First-principles data

| Compound | Symmetry | System | Functional | Remark | Computed band-gap energy [eV] | experimental value |
|---|---|---|---|---|---|---|
| 4H-SZn | P63mc, no. 186 | initial structure: P63mc, variant 2 | GGA-PBEsol | - | 2.05 | band gap 3.85 eV (4H) |
| ScAl2BN4 | Cm | on the lattice of GaAl2BN4 | optB88-vdW | - | 1.40 | - |
| Pb2SSe3Sn2 | I4/mmm, no. 139 | at 0.5 GPa | DFT-LDA | - | 0.00 | - |
| LiNO3 | R-3c, no. 167 | - | r²SCAN | - | 3.58 | - |
| C4Ge4Si7Sn | P3m1, no. 156 | ε_biax = -1.6% in the (0001) plane | GGA-PBEsol | - | 0.00 | - |
| Sc3NbN4 | Pm-3m | - | GGA-PBE | - | 0.00 | - |
| Mg2GeSiO6 | Cc | +3.6% uniaxial strain along [010] | HSE06@PBE | - | 5.47 | - |
| CCo3 | Pnma, no. 62 | -3.6% [100] uniaxial strain | DFT-LDA | - | 0.00 | - |
| O4SiTi | Cmmm, no. 65 | - | HSE | - | 2.66 | - |
| Mg3Sn | Pm-3m | - | r²SCAN | - | 0.00 | - |
| BaBi2CaGa2 | P2/m, no. 10 | -1.2% [100] uniaxial strain | GGA-PBE | - | 0.00 | - |
| Mo2ReS8W | - | ultrathin sheet, both in-plane lattice constants changed by -2.4% | GFN1-xTB (tight binding) | - | 0.00 | - |
| NbP | I41md, no. 109 | -1.5% [001] uniaxial strain | optB88-vdW | - | 0.00 | unstrained NbP (non-centrosymmetric tetragonal, I41md): band gap 0 eV (metallic, no gap) |
| ReS3TeW | P3m1, no. 156 | same cell size and shape as VReS3Te | vdW-DF-C09 | - | 0.00 | - |
| SiC | P3m1 | +3% biaxial strain in the (10-10) plane, other dimensions held | HSE | - | 2.41 | unstrained SiC (6H, P63mc): band gap 3.0 eV (indirect) |
| CoCu | P-6m2, no. 187 | biaxially strained by +2.25% in the (10-10) plane, cell otherwise fixed | GGA-PBE | - | 0.00 | - |
| Ta3Nb4N7 | C2/m | - | GGA-PBE | - | 0.00 | - |
| matlockite-type BaFCl | P4/nmm | -0.5% uniaxial strain along [110] | AM05 | - | 5.40 | - |
| PtS2Se2Zr | - | ultrathin sheet, both in-plane lattice constants changed by +1.6% | GGA-PBE | - | 0.76 | - |
| NbScSi2Te8 | Cm, no. 8 | -2.25% [010] uniaxial strain | GGA-PBEsol | - | 0.00 | - |
| Br2Li4SrTe2 | P4/mmm, no. 123 | - | HSE06@PBE | - | 3.05 | - |
| CuMnSb | I-4m2 | +2% uniaxial strain along [110] | DFT-LDA | - | 0.00 | unstrained CuMnSb (F-43m): band gap 0 eV (a metal, no gap) |
| AlGaMgO4 | R3m, no. 160 | - | GGA-PBE | - | 2.64 | - |
| Si4WZr | C2/m, no. 12 | - | GGA-PBE | - | 0.00 | - |
| CdZn5O6 | P3m1 | - | r2SCAN+rVV10 | - | 0.52 | - |
| HfO6Sr2Zr | Amm2, no. 38 | at 6 GPa | GGA-PBE | - | 3.60 | - |
| HfZr2O6 | Immm | at 8 GPa | GGA-PBEsol | - | 3.47 | - |
| HfO4V | P-4m2, no. 115 | - | AM05 | - | 0.00 | - |
| AlSb | - | - | GGA-PBE | - | 1.25 | band gap 1.62 eV (300 K) |
| SSeZn2 | P3m1, no. 156 | ε_biax = +1% in the (0001) plane | HSE06@PBE | - | 2.56 | - |
| Cr2MgO10P2 | P1, no. 1 | - | GGA-PBE | - | 0.21 | - |
| S | P3121, no. 152 | - | r²SCAN | doubtful: it relaxed to a cell whose proportions differ from the given one's by over 8% | 2.42 | S (orthorhombic, Fddd): band gap 2.6 eV |